First-principles data

* monoclinic Sr2ZnWO6, -1% isotropic strain within the (001) plane: MACE-MPA-0 (machine-learned potential) strain energy 1.309 meV per atom, mean biaxial stress (tension positive) -1.630 GPa
* ordered Hg0.5Zn0.5Se in P3m1: PBE0 computed band gap 1.5 eV
* ordered CdS0.8Se0.2 in Cm, +1% isotropic strain within the (010) plane: DFT-PBEsol atomic volume 26 A^3/atom
* KMgAs in P4/nmm, +3% (100) biaxial strain, out-of-plane dimension fixed: MS2 computed direct band gap 1.346 eV
* GaVTe4 in P2/m, uniaxial strain ∥ [001]: -1.5%: PW91 N(E) within ~0.4 eV of EF 0.578 states/eV per atom, highest spin magnetic moment among all atomic sites 1.587 μB
* BaZr3O6 in R32, at p = 10 GPa: DFT-PBEsol ΔV/V0 -5.846 %
* AlB7N8 in P-6m2, at 3 GPa: PBE+D3(BJ) computed direct band gap 2.316 eV
* Nb2O5 in Pmmn, +1.5% biaxial strain in the (010) plane: r2SCAN+rVV10 conduction-band effective mass 0.77 mₑ; vs expt.: unstrained Nb2O5 (phase not stated): electron mass = 3 m_e (density-of-states)
* CoPt in P6_3/mmc, (10-10)-layered antiferromagnetic order: DFT-PBEsol atomic volume 13 A^3/atom; vs expt.: CoPt (P4/mmm): volume = 13.34 Å³/atom (diffraction)
* GeBi2S2Te2 in I-4m2: DFT-PBE atomic volume 29 A^3/atom
* ordered SbAsSe1.5Te1.5 in Pm, uniaxial strain ∥ [100]: -2.4%: PBE+D3(BJ) distance from Te to its farthest first-shell neighbor 3.216 Å, average lateral strain 1.188 %
* SbGaAl2N4 in P3m1: DFT-PBE atomic volume 13 A^3/atom
* NbMo3Se8 in P-6m2: DFT-r2SCAN (remark: doubtful: it includes the strain energy of another functional's geometry) formation enthalpy -0.8 eV/atom
* Sc3Ti2N3O4 in I-4m2: SevenNet-0 (machine-learned potential) lowest Γ-point phonon frequency excluding acoustic modes (imaginary reported as negative) -248.3 cm⁻¹
* Hf2PdH2 in I4/mmm, +3% isotropic strain within the (001) plane: DFT-PBE N(E) within ~0.2 eV of EF 0.665 states/eV per atom, strain energy 5.743 meV per atom, mean biaxial stress (tension positive) 1.959 GPa
* thenardite (Na2SO4) in Fddd: DFT-PBEsol lattice parameter a 5.879 Å, b lattice parameter 9.797 Å, c 12.34 Å, calculated density 2.655 g/cc, average distance from each atom to its closest neighbor 1.735 Å, min. O–1NN distance 1.494 Å; vs expt.: a = 5.86 Å (oF56, on the paper's own axes), density = 2.664 g/cm³ (thenardite, 298 K)